Computed values

When strontium metatantalate [P4/mmm] is calculated with HSE06 hybrid DFT, the cell volume per atom is 13.6 Å³ per atom. As measured, SrTa2O6 (Pnma) has a volume of 13.12 Å³/atom (diffraction).
When Mg₂ScBiO₆ [R3] is calculated with r2SCAN meta-GGA, the E_f is -2.53 eV/atom.
When Cd4SnO5 [I4/mmm] is calculated with MACE-MPA-0 (machine-learned potential), the Hill-averaged shear modulus G_H is 33.26 GPa, the polycrystalline Young's modulus (Hill) is 90.43 GPa, the elastic tensor component C11 is 158.5 GPa, the elastic tensor component C12 is 95.31 GPa, the elastic tensor component C13 is 81.14 GPa and the elastic tensor component C33 is 139.2 GPa.
We ran HSE06 hybrid DFT on CsClF6 [R-3] and found that its calculated smallest direct gap is 4.757 eV and its optical transition energy (median) is 8.967 eV.
We ran WC on cubic inverse perovskite Ca₃GeO and found that its cell volume per atom is 20.4 Å³ per atom. Measurements on it find a volume of 21.14 Å³/atom (diffraction).
We ran SevenNet-l3i5 (machine-learned potential) on Y₅As [R3̄m] and found that its cell volume per atom is 30.8 Å³ per atom.
We ran DFT (PBEsol) on YScGe₂O₇ [C2] and found that its conduction-band effective mass is 0.47 m₀.
When IrNiPd₄ [Amm2] (under biaxial strain of +1.5% in the (001) plane, other dimensions fixed) is calculated with DFT (PBEsol), the N(E) within ~0.2 eV of E_F is 1.903 states/eV per atom, the spin polarization P close to the Fermi level is -34.04 %, the largest local spin magnetic moment μ_spin is 0.908 Bohr magnetons, the strain energy is 9.421 meV per atom and the average in-plane stress (tensile positive) is 7.019 GPa.
When FeCo₇ [Pmmm] is calculated with PET-OMat-S (machine-learned potential), the Θ_D (elastic) is 467.0 K.
When MgZrCoIn [P4₂/mmc] is calculated with PET-OMat-S (machine-learned potential), the ΔE relative to the F4̄3m configuration is 113.4 meV per atom.
We ran PBEsol+D3(BJ) on ordered Cd₀.₂Zn₀.₈S₀.₄Se₀.₆ [Imm2] and found that its cell volume per atom is 21.4 Å³ per atom.
We ran r2SCAN+rVV10 on MnWS₂Se₂ [P3̄m1] and found that its calculated E_g is 0.00 eV.